Simulation summary

Within LDA+U, sarcopside-type Ni3P2O8 (P21/c) (+3% uniaxial strain along [010]) is found to have a max. atomic spin moment m_s of 1.729 Bohr magnetons.

Within r2SCAN, Ge3 Sn1 (C2/m) (remark: doubtful: it includes the strain energy of another functional's geometry) is found to have a formation energy of 0.1 eV/atom.

Within BLYP, InGaScAlO6 (Cm) (+2.4% biaxial strain in the (001) plane, other dimensions held) is found to have an electron effective mass of 0.33 m₀.

A two-dimensional (2D) nanosheet of germanium monosulfide (GeS) (uniaxially strained in-plane by +0.8%, normal to a shortest lattice vector) was studied in PBE, where its E_vac − E_CBM equals 3.2 eV.

Within HSE06, sodium selenate (Na2SeO4) (Fddd) (+0.8% [001] uniaxial strain) is found to have a calculated E_gap of 5.3 eV.

Eu2 O6 Sn1 Ti1 (P4/mmm) was studied in MACE-MPA-0 (machine-learned potential), where its cell volume per atom equals 13 A^3/atom.

antimony trisulfide (Sb2S3) (C2/m) was studied in PBE+D3(BJ), where its harmonic average of the effective mass of holes over crystal directions equals 0.470 m₀.

In experiments on unstrained MnTiO3 (R-3), the volume is 10.89 Å³/atom (diffraction). manganese titanate (MnTiO3) (R3c) (under biaxial strain of +3% in the (0001) plane) was studied in r2SCAN, where its cell volume per atom equals 11 A^3/atom.

Cs2AuInBr6 (Fm-3m) was studied in PET-OMAD-S (machine-learned potential), where its lowest ω_opt(Γ) (< 0 if imaginary) equals 22.68 cm⁻¹.

Within SevenNet-l3i5 (machine-learned potential), WCoNi2 (F-43m) is found to have a single-crystal elastic constant C11 of 203.4 GPa, a single-crystal elastic constant C12 of 267.9 GPa and a single-crystal elastic constant C44 of 157.0 GPa.

Hf1 Si6 Ti5 (Pmmm) (pressure: 10 GPa) was studied in rSCAN, where its calculated E_gap equals 0.0 eV.

K6 Nb1 Se16 Ta1 (C2) (under biaxial strain of +1% in the (001) plane) was studied in PBE, where its longest center-to-vertex distance in the Nb coordination polyhedron equals 2.682 Å and its lattice strain Δd/d_0 of the (001) planes equals -1.092 %.

RbCdF3 (Pm-3m) (-1.5% biaxial strain in the (110) plane) was studied in r2SCAN, where its electron effective mass equals 0.44 m₀.

Within r2SCAN, Pt3PdGeSi3 (Pm) is found to have a formation energy of -0.6 eV/atom.

PtFeNiAl (F-43m) was studied in PBE, where its net magnetic moment μ equals 0.9 μB/atom.

Bi1 K1 O2 (R-3m) was studied in PBEsol0, where its calculated minimum direct band gap equals 3.377 eV.